Calculated properties

Q: What does PET-OMAD-S (machine-learned potential) give for NbWMo2 (Fm-3m)?
A: The volume is 15.9 Å3/atom.

Task: estimate the HSE06@PBE result for rhombohedral MgCdSe2 (R3m, No. 160).
Answer: theoretical lowest direct band-gap energy E_dir 2.184 eV

Q: What does DFT-PBEsol give for cubic NbFeSb (niobium iron antimonide) (F-43m, No. 216)?
A: The volume is 17.0 Å3/atom.

Task: estimate the DFT-PBEsol result for rock-salt barium sulfide ((001) plane strained biaxially by +0.5%).
Answer: ν_H 0.260, polycrystalline longitudinal elastic wave velocity v_l 4.255 km s⁻¹, speed of sound (shear waves, polycrystal) 2.425 km s⁻¹ and Θ_D (elastic) 252.3 K

Q: What does SevenNet-l3i5 (machine-learned potential) give for Ti3SiCN3 (P4mm)?
A: The volume is 9.4 Å3/atom.

Q: What does DFT-PBEsol give for cubic Na (sodium) (Im-3m, No. 229)?
A: The ν_H is 0.352.
Experimentally, it has a Poisson's ratio of 0.34 (bcc, 298 K, annealed).

Q: What does DFT-PBEsol give for trigonal SrZn2Sb2 (P-3m1, No. 164)?
A: The volume is 26.4 Å3/atom.
When SrZn2Sb2 (P-3m1) is measured, the volume is 27.06 Å³/atom (diffraction).

Task: estimate the DFT-PBEsol result for Li5Mg3 (Cmmm).
Answer: formation energy -0.05 eV per atom

Task: estimate the BLYP result for cubic indium phosphide (F-43m, No. 216) (remark: doubtful: the gap is so narrow that the bands may be crossed or inverted).
Answer: theoretical energy band gap 0.02 eV
Experiment gives InP (F-43m) a band gap of 1.34 eV (zincblende, 300 K, direct).

Task: estimate the PET-OMAD-S (machine-learned potential) result for KSnP (P63mc).
Answer: volume 28.7 Å3/atom

Task: estimate the WC result for zinc-blende aluminum phosphide (under 4 GPa).
Answer: average electron effective mass 0.31 mₑ

Q: What does DFT-PBEsol give for fluorite-type AuGa2 (under 10 GPa)?
A: The softest optical mode frequency at q = 0 (negative if unstable) is 170.9 cm⁻¹ and the conduction-electron mean free path at room temperature is 13.28 nm.

Q: What does DFT (LDA) give for trigonal RhCu (P3m1, No. 156)?
A: The volume is 12.3 Å3/atom.

Task: estimate the PBEsol+D3(BJ) result for orthorhombic InAlPAs (Pmm2, No. 25).
Answer: reciprocal of the direction-averaged inverse hole effective mass 0.174 mₑ

Q: What does DFT (r2SCAN) give for trigonal Zr2CB (P-3m1, No. 164)?
A: The formation energy is -0.66 eV per atom.

Q: What does Vashishta (force field) give for beta-cristobalite silica (I-42d, No. 122) ((001) plane strained biaxially by +2%)?
A: The strain-induced change in total energy is 1.431 meV per atom and the ⟨σ_∥⟩ (tension positive) is 0.779 GPa.

Task: estimate the DFT-PBEsol result for ZrTaN2 (P-6m2).
Answer: mass density 11.30 g/cc, average distance from each atom to its closest neighbor 2.211 Å, unit-cell parameter a 3.036 Å, unit cell dimension c 5.525 Å and mean Zr-site bond distance (CN = 6) 2.274 Å

Q: What does DFT-PBEsol give for rock-salt HfN (Fm-3m) (+1.6% uniaxial strain along [110], other dimensions held)?
A: The resistivity ρ at 300 K is 12.1 uOhm cm.
In experiments on unstrained HfN (rock-salt, Fm-3m), the resistivity is 33 μΩ cm (bulk, approximate).

Q: What does DFT-PBEsol give for cubic TiWIrAl (F-43m, No. 216)?
A: The incompressibility is 226 GPa.

Q: What does DFT-PBEsol give for hexagonal LiNbO2 (lithium niobite) (P63/mmc, No. 194)?
A: The VRH shear modulus G is 110.0 GPa, the Hill-averaged Young's modulus is 270.2 GPa, the elastic modulus C11 is 446.0 GPa, the elastic modulus C12 is 119.6 GPa and the elastic modulus C13 is 45.23 GPa.

Q: What does PBE+D3(BJ) give for AuIn2 (Fm-3m)?
A: The mean density of states in a window of roughly ±0.2 eV centred on E_F is 0.342 states/eV per atom and the ⟨v_F⟩ is 11.54 10⁵ m/s.

Task: estimate the PBE+D3(BJ) result for AlSb (F-43m) (+1.5% uniaxial strain along [111]) (remark: doubtful).
Answer: average electron effective mass 0.33 mₑ
Measurements on unstrained AlSb (F-43m) find an electron mass of 0.3 m_e (optical).

Q: What does DFT (r2SCAN) give for hexagonal PtCu (P-6m2, No. 187)?
A: The volume is 13.7 Å3/atom.

Task: estimate the PET-OMAD-S (machine-learned potential) result for cubic Mo (molybdenum) (Im-3m, No. 229) (under 2.5 GPa).
Answer: volume 15.2 Å3/atom
Measurements on Mo (Im-3m) at ambient pressure find a volume of 15.57 Å³/atom (diffraction).